With PBEsol+D3(BJ), we obtain for Ga8Se7S (space group P3m1) (biaxially strained by -3.6% in the (0001) plane, cell otherwise fixed) a calculated Eg (direct) of 1.473 eV. With MACE-MPA-0 (machine-learned potential), we obtain for KFe2As2 (space group I4/mmm) (-1.5% uniaxial strain along [110]) a mean atomic volume of 19.8 Å^3/atom. Calculations on AuAg3In (space group R3m) ((0001) biaxial strain, ε = -1.5%) with SevenNet-l3i5 (machine-learned potential) yield a mean atomic volume of 19.0 Å^3/atom. With DFT (PBE), we obtain for RuNbO4 (space group Cmmm) ((001) biaxial strain, ε = -1.2%) a net magnetization of 0.14 μB/atom. With vdW-DF-cx, we obtain for rock salt MgSe a mean atomic volume of 21.0 Å^3/atom. Calculations on Sr4PtO6 (space group R-3c) (+1% uniaxial strain along [1-100]) with SevenNet-0 (machine-learned potential) yield a mean atomic volume of 15.4 Å^3/atom. In experiments on unstrained Sr4PtO6 (R-3c), the volume is 14.81 Å³/atom (diffraction). Calculations on B1 SrTe (+2% uniaxial deformation along [111]) with PBE0@PBE yield a calculated Eg (direct) of 3.989 eV. As measured, unstrained SrTe (Fm-3m) has a smallest direct gap of 3.6 eV (optical spectroscopy). Calculations on GeSnO3 (space group Amm2) with DFT (r2SCAN) yield a CBM effective mass of 0.35 m₀. Calculations on Sb2V2P3Cl3 (space group Pmm2) with DFT (PBE) yield a density of electronic states g(E) within roughly 0.2 eV on either side of the Fermi level of 0.622 states/eV per atom, a spin polarization ratio near the Fermi energy of 47.58 % and a max. atomic spin moment ms of 1.693 Bohr magnetons. Calculations on a 2D sheet of TlI (+1.5% equibiaxial in-plane strain) with r2SCAN+rVV10 (remark: without LO-TO splitting) yield a highest optical phonon frequency at Γ of 92 cm^-1. Calculations on CdHgTe2 (space group P3m1) (P3m1 ordered phase, 12% dissimilar pairs) with DFT (PBE) yield an E − E(P3m1 order, 38% unlike pairs) of -1.436 meV/atom. With PET-OMat-S (machine-learned potential), we obtain for AuAg2Cd (space group P3m1) a formation energy from the elements of -0.05 eV atom⁻¹. Calculations on InNbC2 (space group P63mc) with PET-OMAD-S (machine-learned potential) (remark: without LO-TO splitting) yield a highest optical phonon frequency at Γ of 805 cm^-1. With EAM (force field), we obtain for Ti3W2Al11 (space group P4mm) (remark: without LO-TO splitting) a highest optical phonon frequency at Γ of 290 cm^-1. With DFT (PBE), we obtain for Be3ZnO4 (space group Amm2) a modulus of rigidity (Hill average) of 80.39 GPa, a polycrystalline Young's modulus (Hill) of 208.0 GPa and a directionally averaged hole effective mass (harmonic mean) of 1.345 m₀. With DFT (PBE), we obtain for LaYScAlO6 (space group R3) ((10-10) biaxial strain, ε = +2.4%) (remark: doubtful) a CBM effective mass of 3.97 m₀. Calculations on rhombohedral LaAlO3 (space group R-3c) (+3% uniaxial deformation along [0001], cell otherwise fixed) with SevenNet-l3i5+D3(BJ) (machine-learned potential) yield an E(ε) − E(0) of 11.11 meV/atom and an axial stress under uniaxial loading (tensile positive) of 10.59 GPa. With r2SCAN+rVV10, we obtain for Re2SSe2Te (space group P3m1) (remark: doubtful: it includes the strain energy of another functional's geometry) a formation energy from the elements of -0.09 eV atom⁻¹. With PET-OMAD-S (machine-learned potential), we obtain for PVO4 (space group I41/a) a lowest q = 0 optical phonon frequency ν_opt (minus sign if imaginary) of 76.06 cm^-1. Calculations on CuPt-ordered In2PAs (space group R3m) with DFT (PBE) (remark: without LO-TO splitting) yield a highest optical phonon frequency at Γ of 291 cm^-1. With GFN1-xTB (tight binding), we obtain for WSSe (space group P-6m2) (external pressure of 4.5 GPa) a mean atomic volume of 16.8 Å^3/atom. With HSE06@PBE, we obtain for Sr2BiAsO6 (space group I4/m) (-1.5% biaxial strain in the (001) plane) a calculated band gap of 2.80 eV. With GFN1-xTB (tight binding), we obtain for rock salt GaAs (space group Fm-3m) a modulus of rigidity (Hill average) of 22.80 GPa, a polycrystalline Young's modulus (Hill) of 61.53 GPa, a total energy per atom referenced to the zinc-blende (B3) structure of 213.5 meV/atom, a Poisson's ratio (Hill) of 0.349, a speed of sound (longitudinal, polycrystalline) of 4.015 km/s and a polycrystalline transverse sound velocity of 1.933 km/s. In experiments on GaAs (F-43m), the Young's modulus is 118 GPa, the Poisson's ratio is 0.244 (isotropic average of measured elastic constants), the longitudinal speed of sound is 5150 m/s and the transverse speed of sound is 3.35 km/s (single crystal, 300 K, piezoelectrically active shear mode). In experiments on GaAs (zincblende, F-43m), the shear modulus is 48.8 GPa (isotropic polycrystal average). With DFT (PBE), we obtain for MgZn4O5 (space group P3m1) a directionally averaged hole effective mass (harmonic mean) of 0.691 m₀. With DFT (PBEsol), we obtain for CrB-type ThRh a density of electronic states g(E) within roughly 0.2 eV on either side of the Fermi level of 0.600 states/eV per atom, a Fermi velocity averaged over the Fermi surface of 5.725 10⁵ m/s, a modulus of rigidity (Hill average) of 22.00 GPa, a polycrystalline Young's modulus (Hill) of 62.42 GPa, a Poisson's ratio (Hill) of 0.419 and a speed of sound (longitudinal, polycrystalline) of 3.560 km/s. With PBE+D3(BJ), we obtain for tetradymite-type Sb2SeTe2 a ρ_calc of 6.463 g/cm³, a nearest-neighbor distance averaged over all atoms of 2.987 angstrom, a length of lattice vector a of 4.188 angstrom, a unit-cell parameter c of 29.32 angstrom and an average distance from the Sb site to its 6 nearest neighbors of 2.990 angstrom. Measurements on it find a = 4.178, c = 29.896 Å (rhombohedral tetradymite, 300 K, hexagonal setting, powder XRD). Calculations on FeNi2Cu (space group R3m) with EAM (force field) yield a modulus of rigidity (Hill average) of 60.14 GPa, a polycrystalline Young's modulus (Hill) of 158.6 GPa, an elastic constant C11 of 263.8 GPa, an elastic constant C12 of 103.1 GPa, an elastic constant C13 of 74.53 GPa and an elastic constant C33 of 281.0 GPa. Calculations on Nb2VN3 (space group Cm) (+1% uniaxial deformation along [001]) with DFT (PBE) yield a maximum distance from V to its first-shell neighbors of 2.213 angstrom and an average strain perpendicular to the loading direction of -0.228 %. With DFT (r2SCAN), we obtain for Y3TiO6 (space group P-62m) ((0001) biaxial strain, ε = +2%) (remark: doubtful) an E(ε) − E(0) of 6.037 meV/atom. With DFT (PBEsol), we obtain for MgZnSn2O6 (space group R3) a directionally averaged hole effective mass (harmonic mean) of 2.087 m₀. Calculations on Co (space group Fm-3m) with DFT (PBE) yield an elastic constant C11 of 299.1 GPa, an elastic constant C12 of 184.2 GPa, an elastic constant C44 of 143.4 GPa, a Poisson's ratio (Hill) of 0.306, a speed of sound (longitudinal, polycrystalline) of 6.289 km/s and a polycrystalline transverse sound velocity of 3.327 km/s. As measured, Co (Fm-3m) has a C11 of 225 GPa (298 K), a C12 of 160 GPa (298 K), a C44 of 92 GPa (298 K) and a Poisson's ratio of 0.337 (β (fcc), 298 K). As measured, Co (P63/mmc) has a longitudinal speed of sound of 5.88 km/s (293 K) and a transverse speed of sound of 3000 m/s. With SevenNet-0 (machine-learned potential), we obtain for Hf2InC MAX phase (space group P63/mmc) (-1.2% uniaxial strain along [1-100]) an E(ε) − E(0) of 1.159 meV/atom and an axial stress under uniaxial loading (tensile positive) of -1.736 GPa.